First-principles data

Formula, Symmetry, System, Method, Remark, Result, expt.
Ta8Au, I4/mmm, -, PBEsol, without LO-TO splitting, highest optical phonon frequency at Γ 182 cm-1, -
Rb4HCl3, Cmmm, -, TASK, -, calculated lowest direct bandgap 6.672 eV, -
ordered Zr0.5Ti0.5Ni3, Cmmm, -, SevenNet-0 (machine-learned potential), -, min. optical phonon freq. at Γ (imag. as negative) 96.17 cm-1, -
Ta2WSnS8, P3m1, on the lattice of Ta2WSnSe8, rVV10, -, density of electronic states g(E) within roughly 0.4 eV on either side of the Fermi level 0.405 states/eV per atom, -
AgZn2AlSe4, I-42m, -, evGW0@PBEsol, -, calculated Eg 2.29 eV, -
Mg2AuRh, Fm-3m, -, LDA, -, calculated Eg 0.00 eV, -
LaSiAl3, I4mm, -, r2SCAN, -, crystallographic density Dx 4.082 g/cm3; mean nearest-neighbour distance 2.709 Å; unit cell dimension a 4.255 Å; unit-cell parameter c 11.14 Å; average distance from the Si site to its 5 nearest neighbors 2.595 Å, -
BaGaAs, P3m1, -, PET-OMAD-S (machine-learned potential), -, heat of formation -0.72 eV atom⁻¹, -
ZrTa3Si4Te4, I4mm, -, SCAN+rVV10, -, density of electronic states g(E) within roughly 0.4 eV on either side of the Fermi level 0.358 states/eV per atom; mixing enthalpy with respect to P4/nmm TaSiTe and P4/nmm ZrSiTe 10.91 meV atom⁻¹, -
aluminum antimonide, P63/mmc, -, HSE06, without LO-TO splitting, highest optical phonon frequency at Γ 296 cm-1, AlSb (F-43m): highest zone-centre phonon = 319 cm⁻¹ (infrared reststrahlen reflectivity)
SrPbAlNbO6, F-43m, -, PBEsol, -, "average high-frequency dielectric constant 5.749; n_avg (long-wavelength limit, mean over directions) 2.398; signed birefringence (nε − nω) 0.000", -
NbSi, Cmcm, -, r2SCAN, -, unit cell dimension a 3.512 Å; length of lattice vector b 9.405 Å; unit-cell parameter c 3.717 Å; crystallographic density Dx 6.546 g/cm3; mean nearest-neighbour distance 2.503 Å; smallest separation between any niobium atom and another atom 2.621 Å, -
Rb3BAs2, C2/c, 3 GPa, PET-MAD-S 1.6 (machine-learned potential), without LO-TO splitting, highest optical phonon frequency at Γ 1046 cm-1, -
Ti4BN3, R-3m, -, PBEsol, -, volume 9.7 Å³ per atom, -
aluminum selenide, Cc, +2% biaxial strain parallel to (001), r2SCAN, -, calculated Eg 2.48 eV, "unstrained Al2Se3 (α, monoclinic, Cc): band gap = 3.1 eV"
Ti2Al3Ag3, Pm, -, PET-OMat-S (machine-learned potential), doubtful: the cell and its end members may not have kept one structure, mixing enthalpy with respect to P63/mmc TiAg3 and P63/mmc TiAl3 -82.59 meV atom⁻¹, -